First-principles data

| crystal | symmetry | system | measured | functional | remark | result |
|---|---|---|---|---|---|---|
| Ir-Ag-Cu-Al compound IrAgCu₂Al₄ | P3m1, #156 | - | - | r2SCAN meta-GGA | - | lattice constant a 4.197 Å; lattice constant c 7.846 Å; density 7.425 g/cm³; mean distance to the nearest neighbour 2.526 Å |
| NaCl-type indium monotelluride | - | +3% shear strain between [001] and [110] | - | r2SCAN meta-GGA | - | lowest optical phonon at the zone centre (negative if imaginary) 79.71 cm⁻¹ |
| Ba-Ru compound BaRu | P6₃/mmc, #194 | - | - | LAK | - | volume 32 Å³ per atom |
| lutetium chromium oxide (Lu₂CrO₆) | I4̄2m, #121 | - | - | DFT (PBEsol) | without LO-TO splitting | highest zone-center phonon frequency 967 cm⁻¹ |
| Ru-In compound RuIn₂ | Fddd, #70 | at 3 GPa | - | PBEsol+DMFT | - | largest lasting moment of a d shell in the paramagnet 0.047 μB; largest instantaneous moment of a d shell 1.471 μB; mass enhancement of the quasiparticles 1.175 |
| Ir-Rh-Co compound IrRh₅Co₄ | Cmmm, #65 | - | - | DFT (PBEsol) | not the ground state | bulk modulus 260 GPa |
| tantalum tungsten niobium phosphide (TaWNb₂P₄) | Fmm2, #42 | - | - | r2SCAN meta-GGA | - | resistivity at 300 K 20 μΩ cm |
| tin titanium telluride (SnTiTe₄) | P2/m, #10 | at 1.5 GPa | - | HSE06+D3(BJ) | without LO-TO splitting | highest zone-center phonon frequency 278 cm⁻¹ |
| Mg₂SnSiN₄ | I4̄2m, #121 | - | - | AM05 | - | calculated smallest direct gap 1.903 eV |
| Sr-Zn-In compound Sr₄ZnIn | P4/mmm, #123 | -2.4% uniaxial strain along [001] | - | mBEEF | - | density of states within about 0.2 eV of the Fermi level 0.763 states/eV per atom |
| zinc cadmium aluminum bromide (ZnCdAl₂Br₈) | P1, #1 | - | - | optB88-vdW | - | mean electron effective mass 0.57 electron masses |
| CdLaZnIn2 | I4mm | - | - | DFT (PBEsol) | - | density of states within about 0.2 eV of the Fermi level 0.270 states/eV per atom; shear modulus (Hill average) 36.45 GPa; Young's modulus (Hill average) 92.50 GPa; elastic constant C11 103.2 GPa; elastic constant C12 41.28 GPa; elastic constant C13 51.21 GPa |
| rhombohedral sulfur | - | at 1 GPa | - | vdW-DF3-opt1 | - | calculated smallest direct gap 1.736 eV |
| InAlP2 | P-4m2 | +3% biaxial strain in the (001) plane, other dimensions held | Al0.5In0.5P (alloy, F-43m): smallest direct gap 2.69 eV (film, 5 K) | HSE06 hybrid DFT | - | calculated band gap 2.2 eV |
| HfTi₃Si₂C₆ | P3m1, #156 | - | - | DFT (PBEsol) | - | formation energy -0.1 eV per atom |
| NaZnSO₄F | C2/c, #15 | - | - | GW (G0W0 from r2SCAN) | - | calculated smallest direct gap 7.926 eV |
| scandium copper selenide (ScCuSe₂) | R3̄m, #166 | - | - | r2SCAN meta-GGA | without LO-TO splitting | highest zone-center phonon frequency 326 cm⁻¹ |
| Hf₂SiN | Immm, #71 | - | - | DFT (PBEsol) | - | lowest optical phonon at the zone centre (negative if imaginary) -65.23 cm⁻¹ |
| gallium aluminum nitride (Ga₃AlN₄) | Amm2, #38 | -1.5% uniaxial strain along [001] | - | GFN1-xTB (tight binding) | - | volume 13 Å³ per atom |
| MgCdS2 | R3m | at 1.5 GPa | - | DFT (PBEsol) | - | volume 23 Å³ per atom |
| Zr2PtPdGa2 | P-6m2 | - | - | PET-OMAD-S (machine-learned potential) | - | elastic constant C44 40.46 GPa; Poisson's ratio (Hill average) 0.338; longitudinal speed of sound in a polycrystal 4.347 km/s; transverse speed of sound in a polycrystal 2.153 km/s; elastic Debye temperature 281.5 K |
| tin germanide (Sn₇Ge) | Cm, #8 | at 6 GPa | - | PET-OMat-S (machine-learned potential) | - | lowest optical phonon at the zone centre (negative if imaginary) 14.31 cm⁻¹ |
| L12 Pt₃Ga | - | - | a = 3.893 Å (L1_2) | r2SCAN meta-GGA | - | density 18.22 g/cm³; mean distance to the nearest neighbour 2.763 Å; lattice constant a 3.908 Å; mean distance from the Ga site to its 12 nearest neighbours 2.763 Å |
| Ba₂InO₃Br | P4/nmm, #129 | -1% biaxial strain in the (001) plane | - | PET-OMat-S (machine-learned potential) | - | volume 21 Å³ per atom |
| scandium antimonide | P6₃/mmc, #194 | at 1 GPa | ScSb (Fm-3m) at ambient pressure: volume 24.87 Å³/atom (diffraction) | N12 | - | volume 24 Å³ per atom |
| tantalum iridium silicide (TaIrSi) | F4̄3m, #216 | - | - | DFT (PBEsol) | without LO-TO splitting | highest zone-center phonon frequency 288 cm⁻¹ |
| Li₆Au₂IBr₃ | C2, #5 | - | - | PET-MAD-S 1.6+D3(BJ) (machine-learned potential) | - | formation energy -1.2 eV per atom |
| Nb-Ta compound Nb₂Ta₃ | C2/m, #12 | on the lattice of Nb2Mo3 | - | rSCAN | - | density of states within about 0.2 eV of the Fermi level 1.227 states/eV per atom |
| TaCo2Al | Fm-3m | - | - | HSE06 hybrid DFT | - | lowest optical phonon at the zone centre (negative if imaginary) 195.8 cm⁻¹ |
| Nb-In compound Nb₅In | P4/mmm, #123 | +1.2% biaxial strain in the (001) plane | - | DFT (PBEsol) | - | density of states within about 0.2 eV of the Fermi level 0.757 states/eV per atom; energy relative to the unstrained cell 4.118 meV/atom; mean in-plane stress, positive in tension 3.126 GPa |
| WNb₃SSe₇ | P3m1, #156 | - | - | rVV10 | - | formation energy -0.7 eV per atom |
| lithium gold phosphide (LiAuP₂) | C2/m, #12 | - | - | HSE06 hybrid DFT | - | calculated band gap 0.8 eV |